Crystal; Space group; System; Functional; Remark; Enthalpy of formation [eV atom⁻¹]; observed
MoNbS4; Cm, #8; -; PBE; doubtful: it includes the strain energy of another functional's geometry; -1.0; -
Ti3MoN2; Imm2; -; PBE; doubtful: it includes the strain energy of another functional's geometry; -1.1; -
CoGe4NiPt6Si4; Cm, #8; -; PET-OMat-S (machine-learned potential); -; -0.5; -
Cr2I5Br; -; sheet; SevenNet-l3i5 (machine-learned potential); -; -0.6; -
As5Ga2In4P; Cm, #8; -; rSCAN; doubtful: it includes the strain energy of another functional's geometry; -0.4; -
ordered CdSe0.4Te0.6; I-4m2, #119; -; PET-OMAD-S (machine-learned potential); -; -0.4; -
Ge6Pb5Si8Sn; Pm, #6; -; PBE; -; 0.3; -
C3GeSn4; P-43m, #215; -; PBE; -; 0.8; -
Ag5CuSn2; P21/m; -; LDA; -; 0.0; -
CrCo2Al; Fm-3m; -; PBEsol; -; -0.2; -
scheelite-type thorium germanate; -; -; r²SCAN+D3(BJ)-ATM; -; -3.0; -
YbSi; Cmcm; -; PBEsol; -; -0.6; formation enthalpy = -102.2 kJ/mol (298 K, Knudsen effusion mass spectrometry and weight loss)
Zr8SiCN6; C2/m; -; PET-MAD-S 1.6 (machine-learned potential); -; -1.5; -
CoNiSi4; R-3m, #166; -; MACE-MPA-0 (machine-learned potential); -; -0.4; -
ZrSi2N4; P21/m; -; MACE-MPA-0+D3(BJ) (machine-learned potential); -; -1.2; -
InGaAlSbAs2; Pm; -; PBE; doubtful: it includes the strain energy of another functional's geometry; -0.2; -